DFT results

formula; space group; case; functional; remark; result; expt.
NbP; I4_1md, No. 109; -; LAK; -; volume per atom 16.3 A^3/atom; -
wurtzite-derived MgGeN2; -; (1 0 0)-oriented surface, thickness t = 11.1 Å; HSE06@PBE; -; calculated band gap 2.49 eV; MgGeN2 (Pna21): band gap = 4.28 eV (film, optical transmittance)
MgZn2Te3; P-4m2, No. 115; neutral Zn vacancy (VZn) (site 1 of 2), 24-site supercell, all Δμ = 0 relative to the elemental phases; GGA-PBEsol; -; formation energy E_f 2.48 eV; -
Sc4AlGaN6; C2/m, No. 12; -; GGA-PBEsol; -; total (electronic + ionic) dielectric constant 71.4; -
CdHgSSe; P3m1; -; GGA-PBE; -; E_form -0.38 eV atom⁻¹; -
CrReO4; P-43m, No. 215; N dopant on an O site (NO), 3.12% N-doped; GGA-PBEsol; doubtful: the moment doesn't fit the electron count, so bands are partly filled on this k-mesh; "net spin magnetization integrated over the cell 36.85 μ_B; maximum atom-resolved spin moment 2.904 μ_B"; -
Ge3Si5; Amm2, No. 38; -; GGA-PBEsol; -; E_form 0.01 eV atom⁻¹; -
YCl; R-3m, No. 166; two-dimensional crystal, layer count 3; LDA (VWN)+SOC; -; calculated band gap 0.00 eV; -